At the DD-RSH-CAM level, alpha-quartz SiO2 in P3221 (+2.4% shear strain between [11-20] and [0001]) shows a computed minimum direct band gap of 11.08 eV and a median optical excitation energy of 18.94 eV. In experiments on unstrained SiO2 (P42/mnm), the optical gap is 8.75 eV (single crystal, 290 K, optical absorption threshold).
According to GGA-PBEsol, Ni9BiSb2O3 in P-3m1 (+2.4% shear strain between [0001] and [1-100]) has a DOS within ~0.4 eV of EF of 0.789 states/eV per atom, an energy relative to the unstrained structure of 0.034 meV per atom and a shear stress of 0.012 GPa.